Computed values

Crystal & Symmetry & System & Functional & Remark & Result & experiment \\
\hline
La3RuAl2O9 & Cmmm & - & PBEsol & - & formation energy -3.00 eV/atom & - \\
Sr₂ZrNbO₆ & I4/m, No. 87 & - & r2SCAN & - & density of states within about 0.2 eV of the Fermi level 0.240 states/eV per atom; energy relative to the P4/mmm structure -16.17 meV/atom & - \\
Nd2CuO4-type La₂PdO₄ & - & - & PBEsol & - & density 7.320 g/cm³; mean distance to the nearest neighbour 2.221 Å; lattice constant a 4.042 Å; lattice constant c 12.45 Å; mean distance from the Pd site to its 4 nearest neighbours 2.021 Å & density = 7.177 g/cm³ (powder, X-ray), a = 4.055, c = 12.62 Å (diffraction) \\
Rb₂TeBrF₆ & Fm3̄m, No. 225 & - & MS2 & - & density of states within about 0.2 eV of the Fermi level 0.388 states/eV per atom & - \\
PbSnSSe & Pmm2 & - & PBE & - & volume 27.7 Å³/atom & - \\
ordered In₀.₅Ga₀.₅P₀.₅As₀.₅ & R3m, No. 160 & - & PBE & - & lattice constant a 4.137 Å; lattice constant c 40.72 Å; density 4.795 g/cm³; mean distance to the nearest neighbour 2.514 Å & - \\
NiPS3 & C2/m & +1% biaxial strain in the (001) plane, other dimensions held & r2SCAN & doubtful & electron effective mass 1.82 m_e & - \\
nickel monoboride (NiB) & P6₃/mmc, No. 194 & - & PBEsol & - & lattice constant a 3.343 Å; lattice constant c 3.444 Å; density 6.925 g/cm³; mean distance to the nearest neighbour 1.918 Å; shortest distance from Ni to its first shell of neighbours 2.113 Å; longest distance from Ni to its first shell of neighbours 2.113 Å & NiB (orthorhombic, Cmcm): density = 7.17 g/cm³ (theoretical density) \\